{"formula": "MgS₄SnTl₂", "sg": "#121", "case": "neutral Sᵢ, 32-atom cell", "xc": "HSE12s+SOC", "theoretical largest energy gap near the Fermi level [eV]": 1.375, "theoretical E_gap (HOMO-LUMO) [eV]": 1.375}
{"formula": "BeCu2I4", "sg": "I-42m", "xc": "DD-r²SCANH", "theoretical largest energy gap near the Fermi level [eV]": 4.417, "theoretical E_gap (HOMO-LUMO) [eV]": 4.417}
{"formula": "wurtzite zinc telluride", "sg": "#186", "case": "Mo_Zn, 1 in 18", "xc": "GGA-PBEsol", "remark": "doubtful: a missing or small moment may come from starting with too little spin, or none", "theoretical largest energy gap near the Fermi level [eV]": 0.879, "theoretical E_gap (HOMO-LUMO) [eV]": 0.239, "experiment": "ZnTe (P63mc): band gap = 2.3 eV (nanostructure, micro-photoluminescence of single nanowires at room temperature)"}
{"formula": "AuCsSeTe₂", "sg": "#15", "case": "Pd_Au, 1 in 6", "xc": "TM", "theoretical largest energy gap near the Fermi level [eV]": 0.203, "theoretical E_gap (HOMO-LUMO) [eV]": 0.000}
{"formula": "AgAsSe₄Tl₂", "sg": "#1", "case": "neutral As_Tl (next to 1 Ag, 1 As, 6 Se and 2 Tl), 32-atom cell", "xc": "HSE", "theoretical largest energy gap near the Fermi level [eV]": 1.134, "theoretical E_gap (HOMO-LUMO) [eV]": 1.134}
{"formula": "ordered Mg₀.₂₅Cd₀.₇₅Se", "sg": "#215", "xc": "HSE", "theoretical largest energy gap near the Fermi level [eV]": 1.996, "theoretical E_gap (HOMO-LUMO) [eV]": 1.996}
{"formula": "ordered Mg₀.₂₅Hg₀.₂₅Zn₀.₅Se", "sg": "#121", "case": "Ag_Zn, 1 in 8", "xc": "HSE", "theoretical largest energy gap near the Fermi level [eV]": 1.658, "theoretical E_gap (HOMO-LUMO) [eV]": 0.000}
{"formula": "Cl₅Cs₂OTa", "sg": "#107", "case": "neutral Va_Cl (site 2 of 2), 36-atom cell", "xc": "HSE", "theoretical largest energy gap near the Fermi level [eV]": 3.691, "total spin magnetic moment of the cell [Bohr magnetons]": 1, "maximum local spin moment [Bohr magnetons]": 0.669}
{"formula": "AgCNO", "sg": "#63", "case": "Cl_O, 8.33% Cl", "xc": "rVV10", "theoretical largest energy gap near the Fermi level [eV]": 1.862, "theoretical E_gap (HOMO-LUMO) [eV]": 0.000, "experiment": "undoped AgCNO (Cmcm): optical gap = 4.0 eV (optical)"}
{"formula": "C₃N₆Y₂", "sg": "#12", "xc": "GGA-PBEsol", "theoretical largest energy gap near the Fermi level [eV]": 2.372, "theoretical E_gap (HOMO-LUMO) [eV]": 2.372}
{"formula": "chalcopyrite ZnSiAs2", "sg": "I-42d", "xc": "RS-DDH", "theoretical largest energy gap near the Fermi level [eV]": 1.662, "theoretical E_gap (HOMO-LUMO) [eV]": 1.662, "experiment": "band gap = 1.7 eV (chalcopyrite, 298 K)"}
{"formula": "BiLiO₆Sc₂", "sg": "#146", "case": "neutral Va_Sc (site 2 of 2), 40-atom cell", "xc": "GGA-PBEsol", "remark": "doubtful", "theoretical largest energy gap near the Fermi level [eV]": 0.936}
{"formula": "ScGe2TaO8", "sg": "I-4m2", "case": "N substituting for O (site 1 of 2), 1 in 32", "xc": "HSE", "theoretical largest energy gap near the Fermi level [eV]": 2.581, "theoretical E_gap (HOMO-LUMO) [eV]": 2.581, "total spin magnetic moment of the cell [Bohr magnetons]": 1, "maximum local spin moment [Bohr magnetons]": 0.649}
{"formula": "ordered In₀.₅Ga₀.₂₅Al₀.₂₅P", "sg": "#7", "case": "neutral Alᵢ, 32-atom cell", "xc": "r²SCAN", "theoretical largest energy gap near the Fermi level [eV]": 0.800, "theoretical E_gap (HOMO-LUMO) [eV]": 0.000, "experiment": "undoped In0.5Ga0.25Al0.25P (alloy, F-43m): band gap = 2.25 eV (disordered alloy, at direct-indirect crossover composition)"}
{"formula": "ordered ZnS₀.₅Se₀.₅", "sg": "#6", "case": "P_S (site 3 of 3), 1 in 6", "xc": "HSE", "theoretical largest energy gap near the Fermi level [eV]": 2.186, "theoretical E_gap (HOMO-LUMO) [eV]": 0.000}
{"formula": "In5Ga3TeSe7", "sg": "P3m1", "case": "Hg substituting for In (site 5 of 5), 1 in 15", "xc": "r²SCAN+D3(BJ)", "remark": "doubtful", "theoretical largest energy gap near the Fermi level [eV]": 0.225}
{"formula": "O₃Sr₂Zn", "sg": "#15", "xc": "AM05", "theoretical largest energy gap near the Fermi level [eV]": 2.587, "theoretical E_gap (HOMO-LUMO) [eV]": 2.587}
{"formula": "ordered Cd₀.₅Zn₀.₅Se₀.₂₅Te₀.₇₅", "sg": "#115", "case": "Au_Cd, 1 in 8", "xc": "r²SCAN", "theoretical largest energy gap near the Fermi level [eV]": 0.906, "theoretical E_gap (HOMO-LUMO) [eV]": 0.000}
{"formula": "alpha-lead(IV) oxide", "sg": "#60", "xc": "HSE", "theoretical largest energy gap near the Fermi level [eV]": 0.224, "theoretical E_gap (HOMO-LUMO) [eV]": 0.224, "experiment": "PbO2 (β, P42/mnm): optical gap = 1.7 eV"}
{"formula": "KCuTe", "sg": "P-6m2", "xc": "HISS", "theoretical largest energy gap near the Fermi level [eV]": 1.926, "theoretical E_gap (HOMO-LUMO) [eV]": 1.926}
{"formula": "SrSnO3", "sg": "Imma", "case": "Si substituting for Sn, 25% Si", "xc": "HSE", "theoretical largest energy gap near the Fermi level [eV]": 3.464, "theoretical E_gap (HOMO-LUMO) [eV]": 3.464, "experiment": "undoped SrSnO3 (perovskite, Pnma): optical gap = 4.06 eV"}
{"formula": "Ag₂HgSe₂SiTe₂", "sg": "#5", "xc": "HSE", "theoretical largest energy gap near the Fermi level [eV]": 0.867, "theoretical E_gap (HOMO-LUMO) [eV]": 0.867}
{"formula": "demicheleite-(Cl) (BiSCl)", "sg": "Pnma", "case": "neutral Bi vacancy, 24-atom cell", "xc": "rev-vdW-DF2", "theoretical largest energy gap near the Fermi level [eV]": 0.796, "theoretical E_gap (HOMO-LUMO) [eV]": 0.169, "experiment": "undoped BiSCl (SbSI type, Pnma): band gap = 1.89 eV"}
{"formula": "AuO₃Sc", "sg": "#65", "case": "Co_Au (site 2 of 2), 1 in 6", "xc": "LC-ωPBE", "theoretical largest energy gap near the Fermi level [eV]": 7.984, "theoretical E_gap (HOMO-LUMO) [eV]": 7.984, "total spin magnetic moment of the cell [Bohr magnetons]": 2, "maximum local spin moment [Bohr magnetons]": 1.776}
{"formula": "ordered Sn₀.₂₅Si₀.₂₅Ge₀.₅", "sg": "#8", "case": "neutral Ge_Si (site 2 of 4), 32-atom cell", "xc": "HSE", "theoretical largest energy gap near the Fermi level [eV]": 0.591, "theoretical E_gap (HOMO-LUMO) [eV]": 0.591}
{"formula": "Lu₂O₅Ti", "sg": "#11", "case": "neutral Va_O (next to 2 Lu and 2 Ti), 32-atom cell", "xc": "HSE", "theoretical largest energy gap near the Fermi level [eV]": 3.133, "theoretical E_gap (HOMO-LUMO) [eV]": 1.524}
{"formula": "hafnium germanate (HfGeO₄)", "sg": "#88", "xc": "optB86b-vdW", "theoretical largest energy gap near the Fermi level [eV]": 4.385, "theoretical E_gap (HOMO-LUMO) [eV]": 4.385}
{"formula": "1T-TiS2", "sg": "P-3m1", "case": "Zn substituting for Ti, 1 in 9", "xc": "r²SCAN+rVV10", "theoretical largest energy gap near the Fermi level [eV]": 0.335, "theoretical E_gap (HOMO-LUMO) [eV]": 0.000, "experiment": "undoped TiS2 (C6 (CdI2 type), P-3m1): optical gap = 0.7 eV (298 K, near-stoichiometric, slightly Ti-rich)"}
{"formula": "In3AlAs4", "sg": "P-4m2", "case": "neutral As vacancy (next to 2 Al and 2 In), 32-atom cell", "xc": "r²SCAN", "theoretical largest energy gap near the Fermi level [eV]": 0.453, "theoretical E_gap (HOMO-LUMO) [eV]": 0.000}
{"formula": "tetragonal tungstic oxide", "sg": "#129", "case": "Te_W, 1 in 8", "xc": "r²SCAN", "theoretical largest energy gap near the Fermi level [eV]": 1.342, "theoretical E_gap (HOMO-LUMO) [eV]": 1.342, "experiment": "undoped WO3 (P21/c): band gap = 2.7 eV"}
{"formula": "ordered Rb₀.₅Li₀.₅Cl", "sg": "#63", "case": "S_Cl (4-fold site), 1 in 24", "xc": "r²SCAN+rVV10", "theoretical largest energy gap near the Fermi level [eV]": 3.721, "theoretical E_gap (HOMO-LUMO) [eV]": 1.064}
{"formula": "Al₃AsIn₃P₅", "sg": "#1", "case": "Cd_In (site 2 of 3), 1 in 6", "xc": "SCAN", "theoretical largest energy gap near the Fermi level [eV]": 1.640, "theoretical E_gap (HOMO-LUMO) [eV]": 0.000}